Calculated properties

Q: What does DFT (r2SCAN) give for Hf2FeCu (P4/mmm)?
A: The theoretical band gap is 0.00 eV.

Q: What does hybrid DFT (HSE06) give for the (010) facet of monoclinic ZrTa2C3 (C2/c) (9.6 Å thick film)?
A: The theoretical band gap is 0.00 eV.

Q: What does HSEsol give for the (101) surface of NbV4Mn5 (P4/mmm) (11.3 Å film)?
A: The theoretical band gap is 0.00 eV.

Q: What does hybrid DFT (HSE06) give for the (10-10) facet of hexagonal YCuPb (P63mc) (3.9 Å thick film)?
A: The theoretical band gap is 0.00 eV.

Q: What does HSE03 give for a sheet of SbAsTe3 (C2/m) (2 layers)?
A: The theoretical band gap is 0.59 eV.

As measured, bulk Cs2AgFeCl6 (cubic double perovskite, Fm-3m) has a band gap of 1.6 eV (UV-Vis diffuse reflectance).
Task: estimate the hybrid DFT (HSE06) result for the (110) surface of Cs2AgFeCl6 (Fm-3m) (7.1 Å film) (remark: not the ground state).
Answer: theoretical band gap 2.41 eV

Q: What does hybrid DFT (HSE06) give for the (0001) surface of Mg4Pt3 (R-3m) (21.2 Å film)?
A: The theoretical band gap is 0.00 eV.

Q: What does WC give for monoclinic LuInTeSe (Cm)?
A: The theoretical band gap is 0.70 eV.

Task: estimate the hybrid DFT (HSE06) result for the (100) surface of NpAs2 (P4/nmm) (9.8 Å film).
Answer: theoretical band gap 0.00 eV

Q: What does r²SCAN+SOC give for hexagonal LuCuAl (P-62m)?
A: The theoretical band gap is 0.00 eV.

Q: What does optB88-vdW give for tetragonal TiV4Pt5 (P4/mmm)?
A: The theoretical band gap is 0.00 eV.

Q: What does DFT (PBEsol) give for the (10-10) surface of Sc2PdGa3 (P63/mmc) (9.1 Å film)?
A: The theoretical band gap is 0.00 eV.